rhombohedral FN<sub>2</sub>Pr<sub>4</sub> (#166)
functional: GGA-PBEsol
formation energy: -1.5 eV atom⁻¹

orthorhombic As<sub>4</sub>Ho<sub>3</sub>O<sub>16</sub>Tl (#59)
functional: r²SCAN+rVV10
formation energy: -2.3 eV atom⁻¹

monoclinic ordered Hf<sub>0.5</sub>Ti<sub>0.5</sub>O<sub>2</sub> (#14)
functional: r2SCAN meta-GGA
formation energy: -3.5 eV atom⁻¹
experimental value: HfTiO4 (orthorhombic alpha-PbO2 type, disordered, Pbcn): formation enthalpy = -2034 kJ/mol (powder, 298 K, oxide-melt solution calorimetry with tabulated oxide enthalpies)

trigonal Ge<sub>2</sub>Sc<sub>2</sub>Te<sub>5</sub> (#164)
functional: r²SCAN+rVV10
formation energy: -0.8 eV atom⁻¹

orthorhombic BaGaO<sub>3</sub>ScSnSr (#57)
functional: r2SCAN meta-GGA
formation energy: -2.4 eV atom⁻¹

rhombohedral BaSeSrTe (#160)
functional: r²SCAN+rVV10
formation energy: -2.2 eV atom⁻¹

tetragonal GeO<sub>8</sub>Th<sub>3</sub> (#121)
functional: HSE06 hybrid DFT
formation energy: -3.4 eV atom⁻¹

rhombohedral NaNb<sub>3</sub>O<sub>14</sub>Tl<sub>4</sub> (#166)
functional: r2SCAN meta-GGA
formation energy: -1.9 eV atom⁻¹